First-principles data

Within PBE, hexagonal Ba2Rh9B6 (#191) is found to have an enthalpy of formation of -0.5 eV atom⁻¹.
tetragonal In2ZrBr6 (#128) was studied in HSE06, where its calculated smallest direct band-gap energy E_g,dir equals 2.92 eV.
monoclinic MgRh3Te6 (#7) was studied in r2SCAN, where its net spin moment equals 0.0 Bohr magnetons per atom.
orthorhombic BeCN2 (#62) was studied in r2SCAN+rVV10, where its mass density equals 2.65 g/cm3, its E_compound − E_competing phases equals 51 meV atom⁻¹ and its cohesion energy equals 5.89 eV atom⁻¹.
cubic Tc3Pt (#221) was studied in r2SCAN+rVV10, where its calculated band gap equals 0.0 eV.
Within r2SCAN, an orthorhombic ZrVP(0 0 1) slab (#62) is found to have a work function φ of 3.8 eV.
a crystal of SnS grown at anion share 1 and a temperature of 300 °C, with thallium doping of 10^18.75 per cm³ was studied in VASP (PBEsol) (remark: in holes, at the solubility limit), where its log10 of the doping limit in cm⁻³ equals 20.30.
Li4(SO4)S (I41/amd) was studied in r2SCAN, where its net spin moment equals 0.0 Bohr magnetons per atom.
Within HSE06 momentum matrix elements and transition energies, the carbon defect in Ga32In4N36 is found to have a rate coefficient for radiative electron capture of 0.615 10⁻¹³ cm³/s.
Within r2SCAN, tetragonal PrCoGe (#129) (spin-unpolarized) is found to have a mean atomic volume of 20 Å^3/atom. Experimentally, PrCoGe (P4/nmm) has a volume of 19.67 Å³/atom (diffraction).
Within VASP (PBE), 10 µm of 3C-SiC, doped to 1e16 cm⁻³ is found to have a breakdown voltage of 377 V, a drift velocity of electrons at breakdown of 1.44 10⁷ cm/s and an impact ionisation threshold for holes of 2.65 eV.
Within r2SCAN, monoclinic LaGeAs (#11) (spin-unpolarized) is found to have an enthalpy of formation of -1.1 eV atom⁻¹.
monoclinic MgGeI4 (#12) was studied in HSE06+D3, where its mean atomic volume equals 33 Å^3/atom.
orthorhombic bismuth trifluoride (BiF3) (#62) was studied in r2SCAN, where its mean atomic volume equals 14 Å^3/atom. As measured, BiF3 (Fm-3m) has a volume of 12.10 Å³/atom (295 K, diffraction).
Within r2SCAN, the (10-13) facet of hexagonal molybdenum dinitride (MoN2) (#194) is found to have a surface energy γ of 2.7 J m⁻².
Within r2SCAN+rVV10, monoclinic CsHgSbSe3 (#14) is found to have a calculated band gap of 1.4 eV. When CsHgSbSe3 (orthorhombic) is measured, the band gap is 1.65 eV.
Ti4GaC3 MAX phase was studied in r2SCAN, where its mean atomic volume equals 12 Å^3/atom.
Within HSE06, TlYS2 (R-3m) is found to have a calculated smallest direct band-gap energy E_g,dir of 3.25 eV.
Within r2SCAN+rVV10, with faces that a learned potential relaxed and DFT didn't, rhombohedral Y2CuP2I (#160) is found to have an energy of formation of a 5 nm nanocrystal based on surface slabs optimised with an ML potential instead of DFT of -1.225 eV atom⁻¹.
Within r2SCAN, Li4CaCdO4 (P-3m1) is found to have a mean atomic volume of 10 Å^3/atom.
Within r2SCAN, rhombohedral Ca2Zr3N4 (#166) is found to have an enthalpy of formation of -1.6 eV atom⁻¹.
Within r2SCAN, rhombohedral Eu2BeSiF2 (#160) is found to have an E_compound − E_competing phases of 72 meV atom⁻¹ and a density of states at the Fermi level of 0.34 per eV per atom.
Within r2SCAN+rVV10, a trigonal TlYTe2(0001) slab (#164) (another cut of the same face) (remark: may be polar) is found to have a surface energy γ of 0.6 J m⁻².
ZnTe, doped with 10^17 cm⁻³ P and 10^17.5 cm⁻³ S, grown at 700 °C with anion share 0.2 was studied in VASP (PBEsol with hybrid band edges) (remark: in holes, at the solubility limit), where its log10 of the doping limit in cm⁻³ equals 18.58.
Within r2SCAN, a hexagonal Zr3Nb2Ga3B(11-20) slab (#193) is found to have a surface energy γ of 1.9 J m⁻².
Within r2SCAN+rVV10, the (001) surface of YOBr (Pmmn) is found to have a valence band maximum below the vacuum level of 7.8 eV.
Within r2SCAN+rVV10, tetragonal LuPtTe (#129) is found to have a mean atomic volume of 23 Å^3/atom.
hexagonal YNiAl (#189) was studied in r2SCAN, where its mass density equals 5.35 g/cm3, its E_compound − E_competing phases equals 8 meV atom⁻¹, its cohesion energy equals 4.71 eV atom⁻¹ and its density of states at the Fermi level equals 0.78 per eV per atom.
Within r2SCAN, trigonal Lu4Pd3 (#147) is found to have a net spin moment of 0.0 Bohr magnetons per atom.
configuration 469900 of the (+1 C, +1 F, +3 H, −1 O) defect in m-HfO2 was studied in our DFT code (PBEsol), where its energy difference ΔE with respect to the starting configuration equals -3.15 eV.
Within r2SCAN+rVV10, trigonal Ce2N3H (#156) (spin-unpolarized) is found to have a mass density of 6.94 g/cm3 and a cohesion energy of 5.54 eV atom⁻¹.
a hexagonal LiBaRh(11-20) slab (#194) was studied in PBE, where its work function φ equals 2.4 eV.